Calculated properties

With PBEsol+D3(BJ), we obtain for Mg2SiO4 (No. 227) (-3% [111] uniaxial strain) a theoretical band gap of 4.9 eV. Experimentally, unstrained Mg2SiO4 (forsterite, Pnma) has a band gap of 8.7 eV (300 K, normal-incidence specular reflectance).
With DFT-PBEsol, we obtain for Sr2MgS3 (No. 164) a formation energy of -1.9 eV per atom.
Calculations on half-Heusler ZrIrAs with SCAN yield a volume of 19 Å³ per atom.
Calculations on La2CuZnSi2 (Amm2) with hybrid DFT (HSE06) yield a density of states within about 0.4 eV of the Fermi level of 0.534 states/eV per atom.
Calculations on KYS2 (R3m) with r²SCANh yield a theoretical band gap of 3.5 eV. In the lab, KYS2 (R-3m) shows a band gap of 4.01 eV (doped, band edge in photoluminescence excitation).
With PET-MAD-S 1.6 (machine-learned potential), we obtain for ordered TaAl1.5In0.5 (No. 69) a formation energy of 0.1 eV per atom.
With hybrid DFT (HSE06), we obtain for Nb4TaCN4 (No. 187) a density of states within about 0.2 eV of the Fermi level of 0.199 states/eV per atom.
With DFT (r2SCAN), we obtain for SrO2 (No. 63) (-1% [100] uniaxial strain) a theoretical band gap of 3.0 eV.
With r²SCAN+SOC, we obtain for Rb2NaZnF6 (No. 225) (same cell size and shape as K2NaZnF6) a theoretical band gap of 0.0 eV.
With DFT (r2SCAN), we obtain for LaO2 (No. 225) a density of 6.019 g/cm³, a mean distance to the nearest neighbour of 2.483 Å, a lattice constant a of 5.735 Å and a shortest distance from La to another atom of 2.483 Å.
Calculations on PbHfO3 (C2/m) with hybrid DFT (HSE06) yield a volume of 15 Å³ per atom. When PbHfO3 (Pbam) is measured, the volume is 14.10 Å³/atom (100 K, diffraction).
Calculations on Pd4InGaAl4 (C2/m) with optB88-vdW yield a theoretical band gap of 0.0 eV.
With DFT-PBEsol, we obtain for Ag3VS2Te2 (No. 35) a transverse speed of sound in a polycrystal of 1.475 km/s and an elastic Debye temperature of 162.8 K.
Calculations on TiVSi (No. 129) (+2% [100] uniaxial strain) with DFT (r2SCAN) yield a lattice constant c of 6.941 Å, a density of 4.896 g/cm³, a mean distance to the nearest neighbour of 2.532 Å, a shortest distance from V to its first shell of neighbours of 2.491 Å, a longest distance from V to its first shell of neighbours of 2.542 Å and a mean transverse strain of -1.045 %.
With DFT-PBEsol, we obtain for ordered ZnS0.4Se0.4Te0.2 (No. 160) a formation energy of -0.6 eV per atom.
With hybrid DFT (HSE06), we obtain for YSc3 (P63/mmc) a theoretical band gap of 0.0 eV.